Simulation summary

Experiment gives unstrained LiCl (NaCl structure, Fm-3m) a band gap of 9.4 eV. rock-salt LiCl (Fm-3m) (+2% uniaxial strain along [111]) was studied in DFT (PBE), where its theoretical smallest direct gap equals 6.080 eV. HfTiB4 (P6/mmm) (uniaxial [0001] strain of +2.4%) was studied in r2SCAN meta-GGA, where its D(E) averaged from about 0.2 eV below to about 0.2 eV above EF equals 0.113 states/eV per atom, its strain energy per atom equals 6.561 meV per atom and its σ_uniaxial (tensile > 0) equals 9.669 GPa. ZrAgZnC2 (I-4m2) (at p = 3 GPa) was studied in DFT (PBE), where its theoretical E_gap equals 0.00 eV. MoCr3O8 (Pm) was studied in PET-OMat-S (machine-learned potential), where its minimum optical phonon frequency ω_min at the Γ point (imaginary modes negative) equals -31.35 cm^-1. In the lab, ZrN (Fm-3m) shows a shear modulus of 159 GPa (NaCl type), a Young's modulus of 510 GPa (fcc), a C11 of 471 GPa (295 K, neutron scattering) and a C12 of 88 GPa (295 K, neutron scattering). Within DFT-LDA, rock-salt ZrN (Fm-3m) is found to have a D(E) averaged from about 0.2 eV below to about 0.2 eV above EF of 0.317 states/eV per atom, an average electron speed at the Fermi level of 10.61 10⁵ m/s, an arithmetic mean of the Voigt and Reuss shear moduli of 172.8 GPa, a Young's modulus E in the Hill approximation of 432.1 GPa, a C11 of 628.5 GPa and a C12 of 118.0 GPa. Within rev-vdW-DF2, Tl2SnTe3 (C2/m) (+1.2% biaxial strain in the (001) plane) is found to have a strain energy per atom of 1.320 meV per atom and an average in-plane normal stress (+ tensile, − compressive) of 0.499 GPa. Within rev-vdW-DF2, CoI2 (P-3m1) is found to have a D(E) averaged from about 0.2 eV below to about 0.2 eV above EF of 0.855 states/eV per atom, an average electron speed at the Fermi level of 2.368 10⁵ m/s, a near-EF spin polarization of 98.05 %, an arithmetic mean of the Voigt and Reuss shear moduli of 13.43 GPa, a Young's modulus E in the Hill approximation of 34.99 GPa and a C11 of 82.64 GPa. SrCaSn2O6 (P4/mmm) was studied in rigid-ion Morse (force field), where its arithmetic mean of the Voigt and Reuss shear moduli equals 92.49 GPa, its Young's modulus E in the Hill approximation equals 231.9 GPa, its C11 equals 299.6 GPa, its C12 equals 86.61 GPa, its C13 equals 84.87 GPa and its C33 equals 300.2 GPa.